Hf₂SSe₃ [P3m1, no. 156], substitutional As impurity at the S site (AsS), 1 of 4 replaced by PBE+D3(BJ) → a-axis lattice constant 3.685 Å, unit-cell parameter c 11.93 Å, average nearest-neighbor distance at the 3-coordinate dopant site 2.650 Å, change in cell volume per atom -1.062 %
PtSeTe(112̄0) surface [P3m1, no. 156], 9.8 Å thick layer by PET-MAD-S 1.6 (machine-learned potential) → surface energy γ 0.97 J/m2
Cd₃Nb₂Sb₄ [P4̄3m, no. 215] by r2SCAN → density of states N(E) averaged over approximately E_F ± 0.4 eV 0.673 states/eV per atom
In₉La₂Mg [P3̄m1, no. 164], neutral La self-interstitial (Laᵢ), 36-site supercell by r2SCAN → density of states N(E) averaged over approximately E_F ± 0.4 eV 0.482 states/eV per atom
orthorhombic SnTi₃ by PBEsol → volume per atom 17.3 Å³/atom
Pb₃Y(111) surface [Pm3̄m, no. 221], 8.5 Å thick layer by PBE → work function Φ 3.74 eV
B-tantalum(V) oxide, neutral O self-interstitial (Oᵢ), 28-site supercell, μ_Ta at the Ta-rich limit by MACE-MPA-0 (machine-learned potential) → energy of formation 5.93 eV
α-germanium monosulfide, 2D sheet, 3L by HSE06@PBE → E_vac − E_VBM 5.27 eV [observed: GeS (orthorhombic layered, Pnma): ionisation energy 5.74 eV (XPS)]
SbI3Cl8 [P-1] by PBE+D3(BJ) → ΔE_f -0.63 eV/atom
rutile GeO2 [P42/mnm], (110) surface, 12.5 Å film by PBEsol → electron affinity (EA) 6.42 eV
rock salt barium monoxide [Fm3̄m, no. 225], substitutional Cl impurity at the O site (ClO), 1 of 16 replaced by PBEsol (remark: doubtful: the moment doesn't fit the electron count, so bands are partly filled on this k-mesh) → total spin magnetic moment of the cell 0.778 Bohr magnetons, largest local magnetic moment (spin contribution) 0.012 Bohr magnetons
Ge₄H, 2D sheet, Cl substituted for the outermost H atoms by PBEsol → mean nearest-neighbor separation 2.339 Å, geometric thickness (center to center of the outermost atoms) 14.94 Å, d_NN between a substituted site and the rest of the film 2.165 Å
CdI2-type magnesium bromide [P3̄m1, no. 164], 2D sheet, 4L by PBEsol+D3(BJ) → electron affinity (EA) 2.34 eV
GST124 [R3̄m, no. 166], substitutional Si impurity at the Sb site (SiSb), 1 of 8 replaced by AM05 (remark: doubtful: it includes the strain energy of another functional's geometry) → ΔE_sub 0.34 eV
DyLaRu6B4 [P6/mmm] by PBE → volume per atom 13.5 Å³/atom
C₄GeSi₅ [Cm, no. 8], neutral Si monovacancy (VSi) (next to 2 C), supercell size: 30 atoms, reference: pure elements by r2SCAN → energy of formation 0.78 eV
In₂SSe [P3m1, no. 156] by PBE+D3(BJ) → a-axis lattice constant 3.947 Å, unit-cell parameter c 16.29 Å, volumetric mass density 5.147 g/cc, mean nearest-neighbor separation 2.592 Å, average spacing between adjacent layers 8.144 Å
GeSi(112̄0) surface [P3m1, no. 156], film thickness: 7.9 Å, termination: H by PBE → E_vac − E_VBM 4.62 eV
Cd₂Te₃Zn(112̄0) surface [P3m1, no. 156], 9.1 Å thick layer by PET-MAD-S 1.6+D3(BJ) (machine-learned potential) → surface energy γ 0.39 J/m2
AlGa₂InN₈Sc₄ [Cm, no. 8] by PBEsol → average distance d_avg from In to the 6 nearest atoms 2.269 Å, average distance d_avg from Ga to the 6 nearest atoms 2.175 Å
N₅NbTi₄ [C2/m, no. 12], neutral B interstitial defect (Bᵢ), supercell size: 30 atoms, reference: pure elements by r2SCAN → energy of formation 4.68 eV
L12 Pt3Fe [Pm-3m] by revPBE (remark: not the ground state) → largest local magnetic moment (spin contribution) 3.284 Bohr magnetons [observed: ordered moment 3.3 μB (for Fe)]
tetragonal cesium superoxide [I4/mmm, no. 139], substitutional Rb impurity at the Cs site (RbCs), 1 of 8 replaced by LDA (remark: doubtful) → density of states N(E) averaged over approximately E_F ± 0.4 eV 1.310 states/eV per atom
SnC [P63mc], neutral Sn-on-C antisite (site 1 of 3), 36-atom cell by HSE06@PBE (remark: doubtful) → calculated widest DOS gap near the Fermi level E_F 0.923 eV
Ga₇Pd₃ [Im3̄m, no. 229], neutral antisite Ga on the Pd sublattice (GaPd), 40-site supercell, μ_Ga at the Ga-rich limit by LDA (remark: doubtful: it includes the strain energy of another functional's geometry) → energy of formation 0.01 eV
CdO₂Zn(112̄0) surface [R3m, no. 160], 6.9 Å thick layer by LDA → E_vac − E_VBM 6.05 eV
Ca₂In(010) surface [Pnma, no. 62], 8.0 Å thick layer by PBEsol → mean nearest-neighbor separation 3.198 Å, distance between the top and bottom atomic planes of the slab 5.639 Å, minimum distance between any two atoms 3.120 Å
CHf₂N₂Zr [P3m1, no. 156], substitutional Ti impurity at the Hf site (TiHf) (next to 3 C and 3 N), 1 of 8 replaced by MACE-MPA-0 (machine-learned potential) → ΔE_sub 0.45 eV
B₄V₃ [Immm, no. 71] by PBEsol → ΔE_f -0.86 eV/atom [observed: formation enthalpy -0.72047 eV/atom (298 K)]
RuAsP [Pmn21] by PBEsol → CBM effective mass 0.69 m0
S₄SnZr [P2/m, no. 10], 2D sheet, layer number N = 1 by PBE+D3(BJ) → electron affinity (EA) 6.25 eV
LuCoTeSe [P3m1] by LDA → volume per atom 18.9 Å³/atom